First-principles data

YSc2In2N5 (space group #63) / SevenNet-l3i5 (machine-learned potential) / average volume per atom: 13 Å^3/atom
NbMo (space group #65) / GGA-PBEsol / average volume per atom: 16 Å^3/atom
SnSi2 (space group #156) / MS2 (remark: doubtful: it includes the strain energy of another functional's geometry) / enthalpy of formation: 0.2 eV per atom
InS, sheet, on the lattice of InSe / HSE06@PBE / IP: 6.6 eV
Ti2NbVN4 (space group C2/m), +2.4% biaxial strain in the (001) plane / PET-MAD-S 1.6 (machine-learned potential) / average volume per atom: 10 Å^3/atom
zinc blende SnGe / GGA-PBE / average volume per atom: 30 Å^3/atom
beta-bismuth monoiodide (space group #12), uniaxially strained by +2% along [100] / DFT-LDA / average volume per atom: 39 Å^3/atom [lab value: unstrained BiI (C2/m): volume 39.78 Å³/atom (diffraction)]
lithium metathioborate (space group #160), under an applied pressure of 6 GPa / SevenNet-l3i5 (machine-learned potential) / average volume per atom: 14 Å^3/atom
quartz (silica) (space group #152) / GGA-PBEsol / static k value: 5 [lab value: static permittivity 4.34 (quartz)]
WNb3S7Se (space group #156), (0001) plane strained biaxially by +1%, remaining dimensions unchanged / GFN1-xTB (tight binding) / density of states N(E) averaged over approximately E_F ± 0.4 eV: 0.760 states/eV per atom / strain energy per atom: 1.818 meV atom⁻¹ / mean in-plane stress σ_∥ (positive = tensile): 1.519 GPa
Sb2SSeTe, sheet / GGA-PBE / calculated lowest direct bandgap: 1.139 eV
Hf3Ni2Si3 (space group #63), +2% (001) biaxial strain / r²SCAN / density of states N(E) averaged over approximately E_F ± 0.4 eV: 0.431 states/eV per atom / strain energy per atom: 12.88 meV atom⁻¹ / mean in-plane stress σ_∥ (positive = tensile): 6.612 GPa
Ge3Si11 (space group R3m), -1% uniaxial strain along [0001] / Tersoff (force field) / average volume per atom: 20 Å^3/atom
Ni3Cu3Sn2 (space group Pm), +4.5% shear strain between [010] and [001] / AM05 / density of states N(E) averaged over approximately E_F ± 0.2 eV: 0.480 states/eV per atom
Heusler Co2FeSi / GGA-PBEsol (remark: doubtful) / isotropic aggregate V_S: 3.375 km s⁻¹ / Debye temperature Θ_D from the average sound velocity: 511.1 K
SbGa3P3As (space group Cm) / GGA-PBE / ⟨d_NN⟩ (Sb site, 4-fold coordination): 2.696 angstrom
BiSbS3 (space group #8), at the lattice parameters of BiSbSe3 / PBE+D3(BJ) (remark: doubtful) / harmonic average of the effective mass of holes over crystal directions: 0.665 m_0
CsCl-type tin antimonide / GGA-PBEsol / enthalpy of formation: 0.1 eV per atom
Ge3Sn3N8 (space group Pm) / PET-MAD-S 1.6 (machine-learned potential) / K_0: 111 GPa
CaGa2P2 (space group #194), +2.4% (0001) biaxial strain / GGA-PBE (remark: without LO-TO splitting) / highest-frequency Γ mode without LO–TO splitting: 300 cm⁻¹
K2TaSbO6 (space group P4/mmm) / MACE-MPA-0 (machine-learned potential) / average volume per atom: 13 Å^3/atom
WSiC2 (space group P3m1), +1% biaxial strain in the (0001) plane / GGA-PBEsol / average volume per atom: 12 Å^3/atom
NbWTe4 (space group #187), uniaxially strained by +1% along [1-100] / rev-vdW-DF2 / ⟨ε_⊥⟩: -0.254 %
Sb7GaAs8 (space group #6) / DFT-LDA / ⟨d_NN⟩ (Sb site, 4-fold coordination): 2.802 angstrom